Calculated properties

[r²SCAN] SrBiO₂I [Cmcm]: formation energy = -2.02 eV/atom
[r2SCAN0] Sr₃Y₈AgF₃₂ [Cm]: formation energy = -4.29 eV/atom
[r2SCAN0] LiBa₇Ca₈O₁₆ [P1]: formation energy = -2.79 eV/atom
[r2SCAN+U+rVV10] Mn₅O₆(TeO₃)₂ [P1̄]: formation energy = -1.67 eV/atom
[r²SCAN] thallium pyrovanadate [P3̄m1]: formation energy = -1.88 eV/atom
[r2SCAN+rVV10] Ti₂PTe₂ [R3̄m]: formation energy = -1.04 eV/atom
[r²SCAN] KMoO₃ [Cmcm]: formation energy = -2.11 eV/atom
[r²SCAN] TiMoGa6 [P4/mmm]: formation energy = -0.26 eV/atom
[r²SCAN] LuScTi4Ni8Pd10 [P4/mmm]: formation energy = -0.61 eV/atom
[r²SCAN] Ba5Bi7O18 [P1]: formation energy = -1.84 eV/atom
[r2SCAN+rVV10] GaAlS₃ [P3̄m1]: formation energy = -1.02 eV/atom
[r²SCAN] LiV₆Cu₇ [C2/m]: formation energy = 0.03 eV/atom
[r²SCAN] Bi₁₀Cu₁₁Sb₂S₂₃ [Pm]: formation energy = -0.32 eV/atom
[r²SCAN] Ni₅Zn₃Ga₂ [C2/m]: formation energy = -0.32 eV/atom
[r²SCAN] Y2Sc2HfN5 [R-3m]: formation energy = -2.04 eV/atom
[r²SCAN] KCaReO5 [P4/nmm]: formation energy = -2.35 eV/atom
[GGA-PBEsol] BiAs₃O₆ [P4₃32]: formation energy = -1.23 eV/atom
[SCAN] Li2CdZnGeO5 [P21]: formation energy = -1.85 eV/atom
[r²SCAN] KIn₃Ga₂O₈ [R3̄m]: formation energy = -1.91 eV/atom
[r²SCAN] Ta₁₅W₄₈Cu [Im3̄m], spin polarization neglected: formation energy = -0.05 eV/atom
[vdW-DF-cx] Pt₈Cu₇In₃ [Cmmm]: formation energy = -0.27 eV/atom
[r2SCAN+rVV10] Cs₃BiSe₃ [P2₁3]: formation energy = -1.15 eV/atom
[r²SCAN] CaMgGaSiAs [P3m1]: formation energy = -0.68 eV/atom
[r2SCAN+rVV10] LiLu(CN₂)₂ [Pbcn]: formation energy = -0.90 eV/atom
[r²SCAN] TaNb₂CdP₂S₂ [P6̄m2]: formation energy = -1.01 eV/atom
[r2SCAN+U] tungsten dioxide [P2₁]: formation energy = -1.91 eV/atom; vs experiment: WO2 (P21/c): formation enthalpy -589.6 kJ/mol (298 K, Kubaschewski thermochemical tables)
[GGA-PBEsol] NaCuIn₂S₄ [I4̄2m]: formation energy = -0.65 eV/atom
[r²SCAN] strontium oxide [P3̄m1]: formation energy = -2.95 eV/atom; vs experiment: SrO (Fm-3m): formation enthalpy -592 kJ/mol (298 K, Kubaschewski thermochemical tables)
[r²SCAN] RbCaAu₂As₂ [P3̄m1]: formation energy = -0.74 eV/atom
[r²SCAN] Ta3S2 [Aem2]: formation energy = -0.88 eV/atom
[r²SCAN] Hf₂BBi₂ [R3̄m]: formation energy = -0.46 eV/atom
[r²SCAN] Pt19Ag6Au5B4 [P31m]: formation energy = -0.13 eV/atom